First-principles data

compound & space group & case & functional & calculated bandgap energy [eV] & observed \\
\hline
Sc$_{2}$CO & R$\bar{3}$m & (0001) biaxial strain, ε = -0.8% & r2SCAN & 0.00 & - \\
Cu2Se & Pn-3m & - & PBEsol & 1.65 & Cu2Se (phase not stated): band gap 1.4 eV (300 K, indirect) \\
NiAs-type PtPb & - & (10$\bar{1}$0) biaxial strain, ε = -1% & PBE & 0.00 & - \\
cubic Ca₂AuN & Fm3̄m & - & GW (G0W0 from PBE) & 0.50 & - \\
perovskite MgGeO3 & Pnma & -0.5% biaxial strain in the (001) plane & HSE06@PBE & 4.76 & unstrained MgGeO3 (Pbca): optical gap 5.68 eV (polycrystal, 295 K, diffuse reflectance) \\
GaInO3 & R32 & - & BLYP & 1.65 & GaInO3 (β-Ga2O3 type, C2/m): band gap 3.3 eV (approximate) \\
HfZrSi$_{2}$O$_{8}$ & Pm & at the lattice parameters of HfZrTi$_{2}$O$_{8}$ & HSE06 & 5.76 & - \\
rock-salt barium monotelluride & Fm$\bar{3}$m & uniaxial [001] strain of +1.2% & GW (G0W0 from PBE) & 2.50 & - \\